fluorite-type CoSi2 [Fm-3m], +2% biaxial strain in the (001) plane, other dimensions held by SevenNet-l3i5 (machine-learned potential) (remark: without LO-TO splitting) => highest zone-center phonon frequency 284 cm-1
ORbTeY [No. 25], -1.5% isotropic strain within the (001) plane by PET-OMat-S+D3(BJ) (machine-learned potential) (remark: without LO-TO splitting) => highest zone-center phonon frequency 402 cm-1
Cd4SSe2Te [No. 156], +1% isotropic strain within the (0001) plane by Stillinger-Weber (force field) (remark: without LO-TO splitting) => highest zone-center phonon frequency 347 cm-1
InN by PBE (remark: without LO-TO splitting) => highest zone-center phonon frequency 538 cm-1; vs experiment: InN (F-43m): highest zone-centre phonon 457 cm⁻¹ (film, Raman scattering)
4H-ZnS [P63mc] by SevenNet-l3i5 (machine-learned potential) (remark: without LO-TO splitting) => highest zone-center phonon frequency 311 cm-1; vs experiment: ZnS (F-43m): highest zone-centre phonon 276.9 cm⁻¹ (inelastic neutron scattering at room temperature)
Au2InSn [No. 216] by MACE-MPA-0 (machine-learned potential) (remark: without LO-TO splitting) => highest zone-center phonon frequency 96 cm-1
Ba2O6SbTa [No. 123] by MACE-MPA-0 (machine-learned potential) (remark: without LO-TO splitting) => highest zone-center phonon frequency 654 cm-1
Mg2S3SeZn2 [No. 156], -0.8% isotropic strain within the (0001) plane by PBEsol (remark: without LO-TO splitting) => highest zone-center phonon frequency 381 cm-1
W2Mo2Ge3Si5 [Amm2] by MACE-MPA-0 (machine-learned potential) (remark: without LO-TO splitting) => highest zone-center phonon frequency 380 cm-1
As2SrV [No. 14] by PET-OMat-S (machine-learned potential) (remark: without LO-TO splitting) => highest zone-center phonon frequency 339 cm-1
CaO6PbSnTi [No. 82] by SevenNet-0 (machine-learned potential) (remark: without LO-TO splitting) => highest zone-center phonon frequency 754 cm-1
AlCu2O4Sc [No. 12] by PBEsol (remark: without LO-TO splitting) => highest zone-center phonon frequency 720 cm-1
Fe3Mn [No. 123] by MEAM (force field) (remark: without LO-TO splitting) => highest zone-center phonon frequency 267 cm-1
Co8FeNi [No. 156] by PET-OMat-S (machine-learned potential) (remark: without LO-TO splitting) => highest zone-center phonon frequency 276 cm-1
As5Ga6Sb [No. 156] by MACE-MPA-0+D3(BJ) (machine-learned potential) (remark: without LO-TO splitting) => highest zone-center phonon frequency 259 cm-1
PbSeTeZn [No. 69] by revPBE (remark: without LO-TO splitting) => highest zone-center phonon frequency 143 cm-1
BTa [No. 225] by WC (remark: without LO-TO splitting) => highest zone-center phonon frequency 602 cm-1
Co2Ni3Si10 [No. 139] by MACE-MPA-0 (machine-learned potential) (remark: without LO-TO splitting) => highest zone-center phonon frequency 360 cm-1
wurtzite GeSi [No. 186], +2.4% uniaxial deformation along [11-20] by LDA (remark: without LO-TO splitting) => highest zone-center phonon frequency 410 cm-1; vs experiment: Si0.5Ge0.5 (diamond-type random alloy, Fd-3m): highest zone-centre phonon 490 cm⁻¹ (film, 300 K, Raman scattering)
cubic perovskite BiKO3 [No. 221] by BLYP (remark: without LO-TO splitting) => highest zone-center phonon frequency 439 cm-1
GaIn3Se4 [No. 121], at the lattice parameters of In3GaTe4 by MACE-MPA-0 (machine-learned potential) (remark: without LO-TO splitting) => highest zone-center phonon frequency 217 cm-1
bct Si [No. 139] by PBE (remark: without LO-TO splitting) => highest zone-center phonon frequency 523 cm-1; vs experiment: Si (Fd-3m): highest zone-centre phonon 523 cm⁻¹ (298 K, Raman scattering)
Hf2Zr3TiN6 [Cm] by PET-MAD-S 1.6 (machine-learned potential) (remark: without LO-TO splitting) => highest zone-center phonon frequency 541 cm-1
TiTaAl2 [P4/mmm] by PET-OMat-S (machine-learned potential) (remark: without LO-TO splitting) => highest zone-center phonon frequency 305 cm-1